Calculated properties

formula; symmetry; case; experimental value; method; remark; result
ordered GaAs0.25P0.75; P-43m, cubic; -; -; PET-MAD-S 1.6 (machine-learned potential); -; volume 20.8 A^3/atom
Fe1 Ni9 Pd1 Pt1; P4mm, tetragonal; -; -; GGA-PBE; -; "density ρ 10.38 g/cm3; mean nearest-neighbour (NN) spacing 2.521 angstrom; lattice parameter a 3.619 angstrom; cell parameter along the c axis 10.81 angstrom; mean distance between the palladium site and the 12 closest atoms 2.580 angstrom"
Hf2WMo3N6; P3m1; -; -; PET-OMAD-S (machine-learned potential); -; volume 10.4 A^3/atom
Cd1 F12 Pt2 Zn1; P-1, triclinic; -3% isotropic strain within the (001) plane; -; GGA-PBE; doubtful; directionally averaged hole effective mass (harmonic mean) 3.322 m0
PtSe2; -; sheet, +1.2% uniaxial strain in its plane, at right angles to a shortest lattice vector; -; GGA-PBEsol; -; IP 5.71 eV
Fe1 Pb2 S6 Sr1; I-42m, tetragonal; -; -; SevenNet-l3i5 (machine-learned potential); -; volume 26.5 A^3/atom
Cd1 O8 Sc4 Zn1; F-43m, cubic; -; -; PET-OMAD-S+D3(BJ) (machine-learned potential); -; volume 12.1 A^3/atom
rocksalt InN; -; -; InN (P63mc): volume = 15.39 Å³/atom (diffraction); GFN1-xTB (tight binding); -; volume 14.3 A^3/atom
GaScO3; R3c; -; -; HSEsol; -; computed direct band gap 5.618 eV
In6 O12 W1; R-3, rhombohedral; under uniaxial strain of +2% in the [11-20] direction, other dimensions fixed; -; r²SCAN; -; "mean nearest-neighbour (NN) spacing 2.037 angstrom; shortest In–neighbor distance in the first coordination shell 2.088 angstrom; longest In bond length in the first coordination shell 2.333 angstrom"
3R-MoSSe; R3m; -; -; PBE+D3(BJ); -; formation enthalpy -0.85 eV per atom
Ni6GeSi; P4/mmm; -; -; r²SCAN; doubtful: the average over energy may be far from the value at the Fermi level itself, and can even change the other way; mean density of states in a window of roughly ±0.2 eV centred on E_F 0.469 states/eV per atom
Ag3 Cl1 S1; R3, rhombohedral; -; -; vdW-DF-cx; doubtful; directionally averaged hole effective mass (harmonic mean) 2.229 m0
ordered Hf0.5Zr0.5S2; -; free-standing 2D crystal; -; LAK; -; electron affinity 5.14 eV
cubic CaNbO3; -; -; -; GGA-PBEsol; without LO-TO splitting; highest Γ-point phonon frequency 662 cm⁻¹
Al2 Co1 Ni1; P4/mmm, tetragonal; -; -; GGA-PBE; doubtful; average v_F 4.525 10⁵ m/s